DFT results

compound & space group & system & functional & remark & result & experiment \\
\hline
Fe1 Si1 & Pm-3m & +2% (001) biaxial strain & DFT-HSE06 & - & volume 10.3 Å³/atom & - \\
Nb1 Te2 & R3m & - & r²SCAN+rVV10 & - & volume 27.2 Å³/atom & Nb1 Te2 (C2/m): volume 26.20 Å³/atom (diffraction) \\
Cd1 K2 S4 Sn1 & I-4 & pressure: 0.5 GPa & DFT (LDA) & - & theoretical smallest direct gap 1.711 eV & - \\
InGaPAs & Pmm2 & - & PET-OMAD-S (machine-learned potential) & without LO-TO splitting & highest optical phonon frequency at Γ 315 cm^-1 & - \\
Ge1 Si1 & P-4m2 & [100] axis strained by +3%, remaining dimensions unchanged & GFN1-xTB (tight binding) & - & strain energy per atom 8.170 meV atom⁻¹; uniaxial tensile stress (negative in compression) 3.629 GPa & - \\
wolframite-type ScNbO4 & P2/c & - & r²SCAN+D3(BJ) & - & static dielectric constant κ 24.7 & - \\
Ba3 In2 O6 & I4/mmm & +1% (110) biaxial strain & DFT-PBEsol & - & softest optical mode frequency at q = 0 (negative if unstable) 50.02 cm^-1; mean high-frequency relative permittivity 4.779; long-wavelength refractive index n∞ averaged over polarisation directions 2.186 & - \\
ZrAlSe & P4/nmm & on the lattice of ZrGaSe & DFT-r2SCAN & - & DOS near EF (about ±0.2 eV) 0.458 states/eV per atom; isotropically averaged Drude plasma energy 4.271 eV; intraband plasma energy for polarisation parallel to the basal plane 5.058 eV; unscreened plasma frequency along c 1.887 eV; mean ρ0 × λ over crystal directions 17.62 10⁻¹⁶ Ω m²; product of resistivity and electron mean free path in the ab plane 13.77 10⁻¹⁶ Ω m² & - \\
As1 Bi1 P1 Sb1 Ti4 & P2/m & -1.5% (001) biaxial strain & MACE-MPA-0 (machine-learned potential) & - & softest optical mode frequency at q = 0 (negative if unstable) 62.39 cm^-1 & - \\
HfZr3 & Pmm2 & - & DFT-HSE06 & doubtful: it includes the strain energy of another functional's geometry & enthalpy of formation 0.02 eV/atom & - \\
Be3 S3 Te1 Zn1 & R3m & - & DFT-PBEsol & - & hole conductivity effective mass (directional harmonic mean) 0.405 m_0; G_VRH 47.54 GPa; E_Hill 119.0 GPa; second-order elastic constant C11 153.6 GPa; second-order elastic constant C12 50.36 GPa & - \\
Al3 Ti4 & P6/mmm & - & DFT-HSE06 & - & softest optical mode frequency at q = 0 (negative if unstable) 154.9 cm^-1 & - \\
Cs2LiAuF6 & I4/mmm & +2.25% shear strain between [110] and [001] & DFT-PBEsol & - & static dielectric constant κ 12.1 & - \\
CsNbO3 & P4mm & - & DFT-HSE06 & - & theoretical smallest direct gap 3.986 eV & - \\
Ge1 Sb1 Te3 & R3m & ε_[1-100] = -2.4%, uniaxial & DFT-HSE06 & - & theoretical Eg 0.00 eV & - \\
Cu2 In1 Rh3 & P4/mmm & - & PET-OMat-S (machine-learned potential) & without LO-TO splitting & highest optical phonon frequency at Γ 222 cm^-1 & - \\